Crystal & Symmetry & Case & Theory & Remark & Result & observed \\
\hline
B4AsPSb2 & P-42m & - & DFT (PBEsol) & - & calculated electronic band gap 0.7 eV & - \\
Ca2Zn2S3Se & P3m1 & (11-20) surface, 4.2 Å film & HSE06@PBE & - & E$_{vac}$ − E$_{CBM}$ 2.6 eV & - \\
1T-CNb$_2$S$_2$ & - & isolated sheet, thickness of 2 layers & PBE+D3(BJ) & - & average nearest-neighbor distance ⟨d$_{NN}$⟩ 2.327 Å; distance between the outermost atomic planes 14.14 Å; mean layer spacing 8.476 Å & - \\
lanthanum aluminum oxide LaAlO$_3$ & I4/mcm & (100) facet, t$_{film}$ = 8.1 Å & PW91 & - & calculated direct band gap 3.809 eV & bulk LaAlO3 (R-3c): band gap = 5.6 eV (single crystal, optical measurement) \\
Rh-Al compound Rh$_3$Al & P6$_3$/mmc & (0001) facet, t$_{film}$ = 8.6 Å & DFT (PBEsol) & - & γ$_{surf}$ 2.2 J m-2 & - \\
Al4GeO8 & C2/m & (001) surface, 15.2 Å film & HSE06@PBE & - & calculated electronic band gap 3.6 eV & - \\
O$_6$SiTi$_2$ & C2 & - & PBE+U & doubtful: it includes the strain energy of another functional's geometry & excess enthalpy over a mechanical mixture of P3221 SiO$_2$ and P3221 TiO$_2$ 2.087 meV per atom & - \\
platinum palladium silicide Pt$_3$PdSi$_4$ & Pm & cobalt-for-palladium substitution (CoPd), 1 in every 4 substituted & DFT (PBE) & - & density of states within about 0.4 eV of the Fermi energy 0.271 states/eV per atom & - \\
Na2LiN3O6 & Imm2 & - & DFT (PBEsol) & - & Hill shear modulus 8.17 GPa; polycrystalline Young's modulus (Hill) 22.47 GPa; highest phonon frequency at q = 0 for the cell used in the calculation 1346 cm-1; excess enthalpy over a mechanical mixture of Imm2 NaNO$_2$ and Imm2 LiNO$_2$ 11.37 meV per atom; ν$_{VRH}$ 0.375; aggregate compressional wave velocity V$_P$ 4.347 km s⁻¹ & - \\
novgorodovaite (CaCH$_2$O$_3$Cl) & - & scandium-for-calcium substitution (ScCa), 1 in every 4 substituted & DFT (PBEsol) & - & total spin moment per cell 0.998 μ_B; largest local spin magnetic moment μ$_{spin}$ 0.129 μ_B & - \\
rock-salt NZr & - & (001) facet, t$_{film}$ = 20.5 Å & optB86b-vdW & - & calculated electronic band gap 0.0 eV & bulk NZr (NaCl type, Fm-3m): band gap = 0 eV (a metal, no gap) \\
hcp Y & P63/mmc & (11-20) surface, 9.0 Å film & rev-vdW-DF2 & - & E$_{vac}$ − E$_F$ 3.2 eV & Y (hcp, P63/mmc): work function = 3.1 eV (polycrystal) \\